crystal	symmetry	case	theory	remark	highest zone-center phonon frequency [cm-1]	expt.
hexagonal MgSi$_4$Sr	P6/mmm	-	DFT (PBEsol)	without LO-TO splitting	311	-
cubic PbS$_3$Zr	Pm$\bar{3}$m	-	MACE-MPA-0 (machine-learned potential)	without LO-TO splitting	323	-
tetragonal CO$_2$ (carbon dioxide)	P4$_2$/mnm	at 2 GPa	rVV10	without LO-TO splitting	2309	CO2 (alpha-CO2 (cubic), Pa-3): highest zone-centre phonon = 2344 cm⁻¹ (film, 65 K, infrared transmission spectroscopy)
monoclinic CsPb$_2$Rb$_3$Sn$_2$	Pm	-	PET-OMAD-S (machine-learned potential)	without LO-TO splitting	164	-
tetragonal Al$_2$CoNi$_5$	I4/mmm	-	PET-OMat-S (machine-learned potential)	without LO-TO splitting	350	-
SrAuTeF	P4/nmm	-	PET-MAD-S 1.6+D3(BJ) (machine-learned potential)	without LO-TO splitting	264	-
cubic PoY	Fm$\bar{3}$m	-	PET-MAD-S 1.6 (machine-learned potential)	without LO-TO splitting	139	-
Cu2AgAsSeS3	Cm	-	MACE-MPA-0 (machine-learned potential)	without LO-TO splitting	289	-
Pb2SnZn2Se5	I4mm	-	PET-OMat-S (machine-learned potential)	without LO-TO splitting	199	-
tetragonal Mn$_4$MoNb$_5$	P4/mmm	-	PET-OMat-S (machine-learned potential)	without LO-TO splitting	286	-
hexagonal Al$_2$AuNi$_3$	P6/mmm	-	PET-OMat-S (machine-learned potential)	without LO-TO splitting	370	-
Ni4Au3In3	P2/m	-	MACE-MPA-0 (machine-learned potential)	without LO-TO splitting	195	-